Simulation summary

Calculations on rhombohedral ordered Sn0.0625Ge0.1875Si0.75 (R3m, No. 160) (-0.75% biaxial strain in the (0001) plane) with r²SCAN yield a lattice strain perpendicular to the (0001) planes of 0.291 %.
Calculations on triclinic Co2FeVO6 (P-1, No. 2) with PBE+U yield a magnetic moment per atom of 0.0 μ_B/atom.
With vdW-DF-cx, we obtain for rhombohedral Mn3Cr3O8 (R-3m, No. 166) (remark: not the ground state) a D(E) averaged from about 0.4 eV below to about 0.4 eV above EF of 0.233 states/eV per atom, a spin polarization around the Fermi energy of 64.42 % and a maximum local spin moment of 4.337 Bohr magnetons.
With GGA-PBE, we obtain for orthorhombic MnCu7Sb4 (Amm2, No. 38) a calculated energy gap of 0.0 eV.
Calculations on hexagonal LaPt3Ga2 (P6/mmm, No. 191) (+3% biaxial strain in the (0001) plane, other dimensions held) with GGA-PBEsol yield a D(E) averaged from about 0.2 eV below to about 0.2 eV above EF of 0.380 states/eV per atom, an E_strain of 33.13 meV per atom and an average of the two in-plane principal stresses (tension taken as positive) of 9.160 GPa.
Calculations on orthorhombic Fe4Co3Pt (Cmmm, No. 65) with EAM (force field) yield an incompressibility of 213 GPa.
With PW91, we obtain for a sheet of GaP an IP of 5.4 eV.
With MACE-MPA-0 (machine-learned potential), we obtain for trigonal RuRhAl (P3m1, No. 156) a lowest Γ-point phonon frequency excluding acoustic modes (imaginary reported as negative) of 104.5 cm-1.
With SevenNet-0 (machine-learned potential), we obtain for antiperovskite Cr3GaN (remark: without LO-TO splitting) a highest phonon wavenumber at q = 0 (without LO–TO splitting) of 611 cm-1.
Calculations on TiMoCN (P3m1) with rev-vdW-DF2 yield an average volume per atom of 10 Å³/atom.
Calculations on tetragonal Zn3S2Te (I-4m2, No. 119) with r2SCAN+D3(BJ) (remark: without LO-TO splitting) yield a highest phonon wavenumber at q = 0 (without LO–TO splitting) of 312 cm-1.
Calculations on monoclinic Sn2SiC3 (Cm, No. 8) with PW91 (remark: doubtful: it includes the strain energy of another functional's geometry) yield an enthalpy of formation of 0.5 eV/atom.
Calculations on orthorhombic MgW (Cmmm, No. 65) (-0.75% biaxial strain in the (001) plane) with GGA-PBEsol yield an average volume per atom of 16 Å³/atom. When unstrained MgW (P2/c) is measured, the volume is 32.58 Å³/atom (diffraction).
With GGA-PBEsol, we obtain for hexagonal TiCo6Al6 (P6/mmm, No. 191) an average volume per atom of 12 Å³/atom.
Calculations on trigonal LaYO3 (P3m1, No. 156) with GGA-PBEsol yield an average volume per atom of 15 Å³/atom.
With GGA-PBE, we obtain for Al4Ta3C6 (R-3m) an a-axis lattice constant of 3.260 angstrom, a length of lattice vector c of 48.02 angstrom, a crystal density of 8.146 g/cm3 and an average distance from each atom to its closest neighbor of 2.071 angstrom.